Ni2AlSi2 (P-3m1) was studied in SevenNet-l3i5 (machine-learned potential), where its shear modulus (VRH average) equals 31.57 GPa, its VRH Young's modulus equals 88.69 GPa, its elastic stiffness constant C11 equals 208.3 GPa, its elastic stiffness constant C12 equals 119.8 GPa, its elastic stiffness constant C13 equals 126.7 GPa and its elastic stiffness constant C33 equals 233.5 GPa. CaSn2Se3 (P-3m1, no. 164) was studied in PET-MAD-S 1.6 (machine-learned potential), where its shear modulus (VRH average) equals 28.47 GPa, its VRH Young's modulus equals 72.12 GPa, its elastic stiffness constant C11 equals 85.32 GPa, its elastic stiffness constant C12 equals 27.94 GPa, its elastic stiffness constant C13 equals 39.71 GPa and its elastic stiffness constant C33 equals 78.64 GPa. Within MACE-MPA-0 (machine-learned potential), Sc2AgCu (Cmcm, no. 63) is found to have a shear modulus (VRH average) of 35.17 GPa, a VRH Young's modulus of 91.15 GPa, a maximum zone-centre phonon frequency ω_max of the modelled cell of 198.0 cm^-1, an isotropic Poisson ratio (VRH) of 0.296, a vL (polycrystal) of 4.600 km/s and an aggregate shear-wave velocity VS of 2.476 km/s. V6PdPt (P-4m2, no. 115) (superlattice, 2/2 stacking) was studied in PET-OMAD-S (machine-learned potential), where its shear modulus (VRH average) equals 94.54 GPa, its VRH Young's modulus equals 247.2 GPa, its isotropic Poisson ratio (VRH) equals 0.308, its vL (polycrystal) equals 6.014 km/s, its aggregate shear-wave velocity VS equals 3.170 km/s and its elastic-constant Debye temperature TD equals 444.3 K. Nb4FeCu (P4/mbm, no. 127) (superlattice, 2/2 stacking) was studied in SevenNet-l3i5 (machine-learned potential), where its shear modulus (VRH average) equals 36.81 GPa, its VRH Young's modulus equals 103.7 GPa, its isotropic Poisson ratio (VRH) equals 0.408, its vL (polycrystal) equals 5.309 km/s, its aggregate shear-wave velocity VS equals 2.091 km/s and its elastic-constant Debye temperature TD equals 279.2 K. In experiments on GeO2 (P42/mnm), the shear modulus is 150.8 GPa (rutile structure, 298 K, isotropic average), the Young's modulus is 378 GPa (tetragonal), the C11 is 337.2 GPa (rutile structure, 298 K), the C13 is 187.4 GPa (rutile structure, 298 K), the C33 is 599.4 GPa (single crystal, ultrasonics) and the C44 is 161.5 GPa (rutile structure, 298 K). argutite (GeO2) was studied in r2SCAN, where its shear modulus (VRH average) equals 151.9 GPa, its VRH Young's modulus equals 380.2 GPa, its elastic stiffness constant C11 equals 342.2 GPa, its elastic stiffness constant C13 equals 177.7 GPa, its elastic stiffness constant C33 equals 577.8 GPa and its elastic stiffness constant C44 equals 159.1 GPa. Within PET-OMAD-S (machine-learned potential), Mg2Cd2SSe3 (Cm, no. 8) is found to have a shear modulus (VRH average) of 13.98 GPa, a VRH Young's modulus of 38.37 GPa, an isotropic Poisson ratio (VRH) of 0.372, a vL (polycrystal) of 3.998 km/s, an aggregate shear-wave velocity VS of 1.805 km/s and an elastic-constant Debye temperature TD of 203.9 K. Within PET-MAD-S 1.6 (machine-learned potential), TiRu3Al2 (Cmmm, no. 65) is found to have a shear modulus (VRH average) of 97.61 GPa, a VRH Young's modulus of 250.6 GPa, an isotropic Poisson ratio (VRH) of 0.284, a vL (polycrystal) of 6.278 km/s, an aggregate shear-wave velocity VS of 3.449 km/s and an elastic-constant Debye temperature TD of 478.8 K. Within PET-OMAD-S (machine-learned potential), Ba4ZnCd (P4/mmm, no. 123) (superlattice, 1/1 stacking) is found to have a shear modulus (VRH average) of 11.87 GPa, a VRH Young's modulus of 27.71 GPa, an isotropic Poisson ratio (VRH) of 0.167, a vL (polycrystal) of 2.490 km/s, an aggregate shear-wave velocity VS of 1.574 km/s and an elastic-constant Debye temperature TD of 148.3 K. rock salt YN was studied in r2SCAN, where its shear modulus (VRH average) equals 128.4 GPa, its VRH Young's modulus equals 307.7 GPa, its elastic stiffness constant C11 equals 335.4 GPa, its elastic stiffness constant C12 equals 87.21 GPa, its elastic stiffness constant C44 equals 131.3 GPa and its isotropic Poisson ratio (VRH) equals 0.198. Within MACE-MPA-0 (machine-learned potential), CsAuSeS (Pmc2_1, no. 26) (superlattice, 2/2 stacking) is found to have a shear modulus (VRH average) of 8.90 GPa, a VRH Young's modulus of 23.13 GPa, a maximum zone-centre phonon frequency ω_max of the modelled cell of 296.4 cm^-1, an isotropic Poisson ratio (VRH) of 0.299, a vL (polycrystal) of 2.384 km/s and an aggregate shear-wave velocity VS of 1.276 km/s. Experimentally, PbSe (Fm-3m) has a shear modulus of 26.2 GPa (isotropic average of measured elastic constants), a Young's modulus of 66.9 GPa (clausthalite), a C11 of 123.7 GPa (300 K), a C12 of 19.3 GPa (300 K), a C44 of 15.91 GPa (298 K) and a Poisson's ratio of 0.29 (300 K, from measured sound speeds, ultrasonic pulse-echo). B1 PbSe was studied in r2SCAN, where its shear modulus (VRH average) equals 29.52 GPa, its VRH Young's modulus equals 74.42 GPa, its elastic stiffness constant C11 equals 128.3 GPa, its elastic stiffness constant C12 equals 13.44 GPa, its elastic stiffness constant C44 equals 18.26 GPa and its isotropic Poisson ratio (VRH) equals 0.260. Ta5Mn (Cmmm, no. 65) was studied in SevenNet-l3i5 (machine-learned potential), where its shear modulus (VRH average) equals 33.06 GPa, its VRH Young's modulus equals 94.08 GPa, its maximum zone-centre phonon frequency ω_max of the modelled cell equals 215.8 cm^-1, its isotropic Poisson ratio (VRH) equals 0.423, its vL (polycrystal) equals 4.001 km/s and its aggregate shear-wave velocity VS equals 1.464 km/s. Within PET-MAD-S 1.6 (machine-learned potential), CaMgSbH (P-6m2, no. 187) is found to have a shear modulus (VRH average) of 18.28 GPa, a VRH Young's modulus of 48.47 GPa, a maximum zone-centre phonon frequency ω_max of the modelled cell of 648.4 cm^-1, an isotropic Poisson ratio (VRH) of 0.326, a vL (polycrystal) of 4.338 km/s and an aggregate shear-wave velocity VS of 2.205 km/s. Within PET-MAD-S 1.6 (machine-learned potential), Nb4Pt (R-3m, no. 166) is found to have a shear modulus (VRH average) of 46.68 GPa, a VRH Young's modulus of 127.6 GPa, an elastic stiffness constant C11 of 227.2 GPa, an elastic stiffness constant C12 of 135.3 GPa, an elastic stiffness constant C13 of 112.4 GPa and an elastic stiffness constant C33 of 258.5 GPa. TiGaRuIr (R-3m, no. 166) (superlattice, 2/2 stacking) was studied in SevenNet-l3i5 (machine-learned potential), where its shear modulus (VRH average) equals 41.57 GPa, its VRH Young's modulus equals 117.8 GPa, its isotropic Poisson ratio (VRH) equals 0.417, its vL (polycrystal) equals 4.987 km/s, its aggregate shear-wave velocity VS equals 1.877 km/s and its elastic-constant Debye temperature TD equals 260.3 K. Within PET-OMat-S (machine-learned potential), LaPrFe2Ge6 (Pmn2_1, no. 31) (superlattice, 2/2 stacking) is found to have a shear modulus (VRH average) of 49.35 GPa, a VRH Young's modulus of 125.7 GPa, an isotropic Poisson ratio (VRH) of 0.274, a vL (polycrystal) of 4.682 km/s, an aggregate shear-wave velocity VS of 2.613 km/s and an elastic-constant Debye temperature TD of 324.6 K. CoAgCu4 (Amm2, no. 38) (superlattice, 1/1 stacking) was studied in MACE-MPA-0 (machine-learned potential), where its shear modulus (VRH average) equals 41.54 GPa, its VRH Young's modulus equals 112.2 GPa, its maximum zone-centre phonon frequency ω_max of the modelled cell equals 222.6 cm^-1, its isotropic Poisson ratio (VRH) equals 0.350, its vL (polycrystal) equals 4.474 km/s and its aggregate shear-wave velocity VS equals 2.147 km/s. Hf3Zr3N2 (R-3, no. 148) (superlattice, 2/2 stacking) was studied in SevenNet-l3i5 (machine-learned potential), where its shear modulus (VRH average) equals 48.56 GPa, its VRH Young's modulus equals 130.1 GPa, its isotropic Poisson ratio (VRH) equals 0.340, its vL (polycrystal) equals 4.549 km/s, its aggregate shear-wave velocity VS equals 2.242 km/s and its elastic-constant Debye temperature TD equals 286.0 K. Within PET-OMat-S (machine-learned potential), Fe6SiGe (P-4m2, no. 115) (superlattice, 2/2 stacking) is found to have a shear modulus (VRH average) of 79.81 GPa, a VRH Young's modulus of 204.3 GPa, an isotropic Poisson ratio (VRH) of 0.280, a vL (polycrystal) of 5.810 km/s, an aggregate shear-wave velocity VS of 3.212 km/s and an elastic-constant Debye temperature TD of 469.4 K. WV2Re2Al (Pm, no. 6) (superlattice, 2/2 stacking) was studied in MACE-MPA-0 (machine-learned potential), where its shear modulus (VRH average) equals 73.01 GPa, its VRH Young's modulus equals 199.7 GPa, its isotropic Poisson ratio (VRH) equals 0.368, its vL (polycrystal) equals 5.242 km/s, its aggregate shear-wave velocity VS equals 2.399 km/s and its elastic-constant Debye temperature TD equals 326.8 K. Cs2Pb2AsP (R3m, no. 160) (superlattice, 1/1 stacking) was studied in PET-OMAD-S (machine-learned potential), where its shear modulus (VRH average) equals 12.29 GPa, its VRH Young's modulus equals 30.88 GPa, its elastic stiffness constant C11 equals 36.24 GPa, its elastic stiffness constant C12 equals 16.45 GPa, its elastic stiffness constant C13 equals 11.41 GPa and its elastic stiffness constant C33 equals 38.94 GPa. TaWRu4In2 (P-3m1, no. 164) (superlattice, 3/3 stacking) was studied in PET-OMat-S (machine-learned potential), where its shear modulus (VRH average) equals 66.69 GPa, its VRH Young's modulus equals 181.8 GPa, its isotropic Poisson ratio (VRH) equals 0.363, its vL (polycrystal) equals 4.888 km/s, its aggregate shear-wave velocity VS equals 2.268 km/s and its elastic-constant Debye temperature TD equals 301.9 K. Within SevenNet-0 (machine-learned potential), Cr6CuPt (Pm-3, no. 200) (superlattice, 1/1 stacking) is found to have a shear modulus (VRH average) of 33.52 GPa, a VRH Young's modulus of 96.07 GPa, a maximum zone-centre phonon frequency ω_max of the modelled cell of 258.5 cm^-1, an isotropic Poisson ratio (VRH) of 0.433, a vL (polycrystal) of 5.398 km/s and an aggregate shear-wave velocity VS of 1.857 km/s.